According to PBE, SnSi3Ge4 (Amm2) (-1% biaxial strain in the (001) plane) has an a-axis length of 4.020 angstrom, a cell parameter along the b axis of 8.057 angstrom, a unit cell dimension c of 11.59 angstrom, a mass per unit volume of 4.367 g/cc, an average nearest-neighbor distance of 2.441 angstrom and a shortest center-to-vertex distance in the Ge coordination polyhedron of 2.390 angstrom.
According to PBE, AuAgZn6 (R-3m) (at 2.5 GPa) has an a-axis length of 4.408 angstrom, a unit cell dimension c of 21.67 angstrom, a mass per unit volume of 9.524 g/cc, an average nearest-neighbor distance of 2.687 angstrom, a shortest center-to-vertex distance in the Zn coordination polyhedron of 2.676 angstrom and a first-shell Zn bond distance (max.) of 3.149 angstrom.
Measurements on Bi2O2Se (I4/mmm) find a = 3.886, c = 12.207 Å (high-resolution X-ray diffraction). According to PBEsol, Bi2O2Se (I4/mmm) has an a-axis length of 3.874 angstrom, a unit cell dimension c of 12.15 angstrom, a mass per unit volume of 9.633 g/cc, an average nearest-neighbor distance of 2.504 angstrom, a shortest center-to-vertex distance in the O coordination polyhedron of 2.315 angstrom and a first-shell O bond distance (max.) of 2.315 angstrom.
According to PBE, HfZrNb2O8 (P2/m) has an a-axis length of 6.183 angstrom, a cell parameter along the b axis of 3.570 angstrom, a unit cell dimension c of 6.197 angstrom, a mass per unit volume of 7.510 g/cc, an average nearest-neighbor distance of 2.175 angstrom and an angle β between the conventional lattice vectors a and c of 109.4 degrees.
At the PBEsol level, ordered Sn0.25Si0.25Ge0.5 (R3m) (-3% biaxial strain in the (0001) plane) shows an a-axis length of 3.994 angstrom, a unit cell dimension c of 41.13 angstrom, a mass per unit volume of 5.121 g/cc, an average nearest-neighbor distance of 2.454 angstrom, a shortest center-to-vertex distance in the Si coordination polyhedron of 2.381 angstrom and a first-shell Si bond distance (max.) of 2.430 angstrom.
According to PBEsol, ordered In0.2Ga0.8As (I-4) has an a-axis length of 9.081 angstrom, a unit cell dimension c of 5.749 angstrom, a mass per unit volume of 5.382 g/cc and an average nearest-neighbor distance of 2.471 angstrom.
As measured, unstrained Sr4Bi3 (I-43d) has a = 10.101 Å (diffraction). According to PBEsol, Sr4Bi3 (I-43d) (-1.2% uniaxial strain along [111]) has an a-axis length of 10.03 angstrom, a mass per unit volume of 6.437 g/cc, an average nearest-neighbor distance of 3.357 angstrom, a shortest center-to-vertex distance in the Sr coordination polyhedron of 3.355 angstrom, a first-shell Sr bond distance (max.) of 3.839 angstrom and a mean transverse strain ε_trans of 0.422 %.
At the PBE level, ZrReCo (Amm2) shows an a-axis length of 8.384 angstrom, a cell parameter along the b axis of 5.109 angstrom and a unit cell dimension c of 8.811 angstrom.